formula	space group	case	experimental value	method	remark	V/N [Å^3/atom]
Ba3SrW2O6F8	P1	-	-	DFT-PBEsol	-	15.0
FeGdGe₂	Cmcm, No. 63	-	-	DFT-r2SCAN	doubtful: it relaxed to a cell whose proportions differ from the given one's by over 8%	18.7
NbRuBa₂O₆	P4/mmm, No. 123	P4/mmm order with 33% unlike pairs	-	PET-OMat-S (machine-learned potential)	-	13.8
BiGaRbH	P3m1, No. 156	-	-	DFT-r2SCAN	-	27.8
Zr₂TaC	Cmmm, No. 65	-	-	PET-OMat-S (machine-learned potential)	-	17.6
La4PtSeS2	P2/m	-	-	DFT-r2SCAN	-	27.1
BaCsAs	P6̄2m, No. 189	-	-	DFT-PBEsol	-	38.0
Al₂Co₃Ta	P4/mmm, No. 123	-	-	TM	-	12.1
NiCu9	Cm	-	-	DFT-PBEsol	-	11.2
Ga₂AlTi₆N₃	C2/m, No. 12	C2/m order with 33% unlike pairs	-	DFT-r2SCAN	-	13.0
Cd2SiGeO6	R-3	R-3 order with 100% unlike pairs	-	DFT-PBEsol	-	10.9
Sc₂C₃N₆	R3̄c, No. 167	-	-	DFT-PBEsol	-	13.4
AlSmH₆	R3̄m, No. 166	-	-	DFT-PBEsol	-	8.5
La₂SiO₅	C2/c, No. 15	-	-	PET-OMat-S (machine-learned potential)	-	16.7
Sc₅Ge₃	P6₃/mcm, No. 193	+1.6% uniaxial strain along [1-100]	-	PET-OMAD-S (machine-learned potential)	-	19.7
NbRb₃SeTe₃	R3m, No. 160	-	-	optB88-vdW	-	40.9
IrHf₅	Cmmm, No. 65	at 4 GPa	-	DFT-r2SCAN	-	19.3
AlGaAgNaO₄	I4̄, No. 82	I-4 order with 100% unlike pairs	-	SevenNet-l3i5 (machine-learned potential)	-	13.4
CsHgN3O6	R3	-4.5% biaxial strain in the (0001) plane	-	PET-OMat-S (machine-learned potential)	-	16.1
RhRuTi₄	P4/mmm, No. 123	-	-	DFT-r2SCAN	-	15.2
HgCu₂GeS₂Te₂	C2, No. 5	-	-	PET-OMat-S (machine-learned potential)	-	24.6
SiC	P4̄m2, No. 115	-0.5% biaxial strain in the (001) plane	unstrained SiC (R3m): volume 10.33 Å³/atom (diffraction)	N12	-	9.9
C₆H₁₀O₃	P3₂, No. 145	-	volume 8.81 Å³/atom (180 K, diffraction)	optB88-vdW	-	8.2
Ag5Cu3	I4mm	-	-	EAM (force field)	-	15.5